Calculated properties

Q: What does rev-vdW-DF2 give for GaSb in P4/nmm, no. 129?
A: The unit cell dimension a is 3.209 angstrom, the c is 9.221 angstrom, the density ρ is 6.698 g/cm³, the nearest-neighbor distance averaged over all atoms is 3.075 angstrom and the shortest distance between gallium and a neighbouring atom is 2.986 angstrom.
In the lab, GaSb (F-43m) shows a density of 5.61 g/cm³ (300 K).

Q: What does r²SCAN give for Tl2Sr2NP in Pmmm, no. 47 (at 1 GPa)?
A: The unit cell dimension a is 4.521 angstrom, the b lattice parameter is 4.950 angstrom, the c is 7.335 angstrom, the density ρ is 6.363 g/cm³, the nearest-neighbor distance averaged over all atoms is 2.572 angstrom and the shortest Sr nearest-neighbour distance is 2.979 angstrom.

Task: estimate the PBE result for Zn2Be3Mg3S8 in C2/m, no. 12 (at 2 GPa).
Answer: unit cell dimension a 24.22 angstrom, b lattice parameter 3.441 angstrom, c 6.536 angstrom, density ρ 3.020 g/cm³, nearest-neighbor distance averaged over all atoms 2.254 angstrom and shortest Mg nearest-neighbour distance 2.424 angstrom

Task: estimate the PBE result for TiCoNiSi6 in P3m1 (at 2.5 GPa).
Answer: unit cell dimension a 3.670 angstrom, c 10.80 angstrom, density ρ 4.403 g/cm³ and nearest-neighbor distance averaged over all atoms 2.325 angstrom

Task: estimate the PBEsol result for RuSrO3 in I4/mcm, no. 140 (-1.5% biaxial strain in the (001) plane).
Answer: unit cell dimension a 5.406 angstrom, c 8.017 angstrom, density ρ 6.709 g/cm³, nearest-neighbor distance averaged over all atoms 2.075 angstrom, shortest Sr nearest-neighbour distance 2.516 angstrom and distance from Sr to its farthest first-shell neighbor 3.052 angstrom
Measurements on unstrained RuSrO3 (orthorhombic perovskite, Pnma) find a density of 6518 kg/m³.

Task: estimate the PBEsol result for epsilon-TaN in P-62m, no. 189.
Answer: unit cell dimension a 5.185 angstrom, c 2.897 angstrom, density ρ 14.40 g/cm³, nearest-neighbor distance averaged over all atoms 2.078 angstrom, shortest Ta nearest-neighbour distance 2.039 angstrom and distance from Ta to its farthest first-shell neighbor 2.155 angstrom
Experimentally, TaN (P-62m) has a = 5.191, c = 2.906 Å (ε, hexagonal) and a density of 14.36 g/cm³ (hexagonal, theoretical (X-ray) density).

Q: What does PBE give for TiGeO4 in Pmmm, no. 47 (-1% uniaxial strain along [100])?
A: The unit cell dimension a is 2.899 angstrom, the b lattice parameter is 6.505 angstrom, the c is 6.507 angstrom, the density ρ is 4.993 g/cm³, the nearest-neighbor distance averaged over all atoms is 1.922 angstrom and the shortest Ge nearest-neighbour distance is 1.903 angstrom.

Task: estimate the PBEsol result for ordered Ta0.5Nb0.5N in P-6, no. 174.
Answer: unit cell dimension a 5.184 angstrom, c 5.784 angstrom, density ρ 11.17 g/cm³, nearest-neighbor distance averaged over all atoms 2.072 angstrom, shortest N nearest-neighbour distance 2.031 angstrom and distance from N to its farthest first-shell neighbor 2.160 angstrom

Task: estimate the PBEsol result for a 2D form of Zr2TiS6 (-1.2% uniaxial strain in its plane, at right angles to a shortest lattice vector).
Answer: unit cell dimension a 3.563 angstrom, b lattice parameter 18.21 angstrom, nearest-neighbor distance averaged over all atoms 2.466 angstrom, thickness t measured between outermost atomic centres 2.986 angstrom, shortest S nearest-neighbour distance 2.405 angstrom and distance from S to its farthest first-shell neighbor 2.560 angstrom

Q: What does PBE give for AlGa5N6 in P31m, no. 157 (+1% uniaxial strain along [11-20])?
A: The unit cell dimension a is 5.548 angstrom, the c is 5.203 angstrom, the density ρ is 5.468 g/cm³, the nearest-neighbor distance averaged over all atoms is 1.943 angstrom, the shortest Al nearest-neighbour distance is 1.907 angstrom and the distance from Al to its farthest first-shell neighbor is 1.912 angstrom.

Q: What does PBE give for VRuS4 in P21/c (at 5 GPa)?
A: The unit cell dimension a is 5.700 angstrom, the b lattice parameter is 5.683 angstrom, the c is 5.686 angstrom, the density ρ is 5.054 g/cm³, the nearest-neighbor distance averaged over all atoms is 2.251 angstrom and the ⟨d⟩ from the V site to its 6 NNs is 2.419 angstrom.

Q: What does PBE give for Zn6CN2Te in Pmn21 (+1.2% biaxial strain in the (100) plane)?
A: The unit cell dimension a is 9.895 angstrom, the b lattice parameter is 6.183 angstrom, the c is 6.547 angstrom, the density ρ is 4.643 g/cm³, the nearest-neighbor distance averaged over all atoms is 1.981 angstrom and the shortest Zn nearest-neighbour distance is 1.909 angstrom.

Q: What does r2SCAN+D3(BJ) give for ordered Sb2S1.5Te1.5 in C2/m, no. 12 (at 3 GPa)?
A: The unit cell dimension a is 19.80 angstrom, the b lattice parameter is 4.022 angstrom, the c is 6.806 angstrom, the density ρ is 5.941 g/cm³ and the nearest-neighbor distance averaged over all atoms is 2.738 angstrom.

Task: estimate the r²SCAN result for TiNbAlC in P-3m1 (-1.5% uniaxial strain along [0001]).
Answer: unit cell dimension a 3.084 angstrom, c 27.34 angstrom, density ρ 5.302 g/cm³, nearest-neighbor distance averaged over all atoms 2.315 angstrom, shortest C nearest-neighbour distance 2.102 angstrom and distance from C to its farthest first-shell neighbor 2.195 angstrom

Q: What does PBE give for ordered Cd0.5Zn0.5S0.5Se0.5 in P3m1, no. 156 (+2% biaxial strain in the (0001) plane)?
A: The unit cell dimension a is 4.202 angstrom, the c is 6.666 angstrom, the density ρ is 4.705 g/cm³, the nearest-neighbor distance averaged over all atoms is 2.458 angstrom, the shortest S nearest-neighbour distance is 2.359 angstrom and the distance from S to its farthest first-shell neighbor is 2.572 angstrom.

Task: estimate the PBEsol result for hexagonal GaInO3.
Answer: unit cell dimension a 3.329 angstrom, c 12.06 angstrom, density ρ 6.672 g/cm³ and nearest-neighbor distance averaged over all atoms 1.992 angstrom
In the lab, it shows a = 3.31, c = 12.039 Å (diffraction).

Q: What does PBE give for LaCuOTe in P4/nmm?
A: The unit cell dimension a is 4.189 angstrom, the c is 9.430 angstrom, the density ρ is 6.946 g/cm³, the nearest-neighbor distance averaged over all atoms is 2.537 angstrom, the shortest Cu nearest-neighbour distance is 2.668 angstrom and the distance from Cu to its farthest first-shell neighbor is 2.962 angstrom.
Experimentally, LaCuOTe (P4/nmm) has a = 4.181, c = 9.342 Å (Rietveld refinement of powder diffraction).

Task: estimate the r²SCAN result for ordered Cd0.5Zn0.5Se0.75Te0.25 in Cm, no. 8 (-3% biaxial strain in the (001) plane).
Answer: unit cell dimension a 15.17 angstrom, b lattice parameter 4.099 angstrom, c 7.494 angstrom, density ρ 5.681 g/cm³, nearest-neighbor distance averaged over all atoms 2.526 angstrom and shortest Zn nearest-neighbour distance 2.459 angstrom

Q: What does r²SCAN give for ordered Ta0.25Nb0.75N in R-3m, no. 166 (at 5 GPa)?
A: The unit cell dimension a is 3.106 angstrom, the c is 30.33 angstrom, the density ρ is 10.14 g/cm³, the nearest-neighbor distance averaged over all atoms is 2.183 angstrom, the shortest N nearest-neighbour distance is 2.165 angstrom and the distance from N to its farthest first-shell neighbor is 2.224 angstrom.

Q: What does PBEsol give for NaNCO in R3m?
A: The unit cell dimension a is 3.608 angstrom, the c is 15.10 angstrom, the density ρ is 1.902 g/cm³ and the nearest-neighbor distance averaged over all atoms is 1.511 angstrom.
In experiments on it, a = 3.576, c = 15.1 Å and the density is 1.937 g/cm³ (F5_1 type).

Q: What does PBE+D3(BJ) give for Sn2Ge2S7Se in P3m1?
A: The unit cell dimension a is 3.562 angstrom, the c is 23.21 angstrom, the density ρ is 4.466 g/cm³, the nearest-neighbor distance averaged over all atoms is 2.518 angstrom, the shortest Sn nearest-neighbour distance is 2.554 angstrom and the distance from Sn to its farthest first-shell neighbor is 2.665 angstrom.

Q: What does PBEsol give for ordered MnS0.5Te0.5 in R-3m, no. 166 (-1.2% uniaxial strain along [0001])?
A: The unit cell dimension a is 3.726 angstrom, the c is 17.83 angstrom, the density ρ is 6.266 g/cm³, the nearest-neighbor distance averaged over all atoms is 2.524 angstrom, the shortest Te nearest-neighbour distance is 2.854 angstrom and the distance from Te to its farthest first-shell neighbor is 2.854 angstrom.

Task: estimate the PBEsol result for monoclinic Nb6C5 (+4.5% biaxial strain in the (010) plane).
Answer: unit cell dimension a 5.694 angstrom, b lattice parameter 9.186 angstrom, c 5.680 angstrom, density ρ 7.329 g/cm³, nearest-neighbor distance averaged over all atoms 2.146 angstrom and shortest Nb nearest-neighbour distance 2.125 angstrom
Experiment gives Nb6C5 (C2/m) a = 5.447, b = 9.435, c = 5.447 Å (diffraction, on the paper's own axes).

Task: estimate the PBEsol result for NbTiN2 in C2/m, no. 12 (+1.5% uniaxial strain along [010]).
Answer: unit cell dimension a 9.987 angstrom, b lattice parameter 3.078 angstrom, c 5.276 angstrom, density ρ 7.025 g/cm³, nearest-neighbor distance averaged over all atoms 2.116 angstrom and shortest N nearest-neighbour distance 2.071 angstrom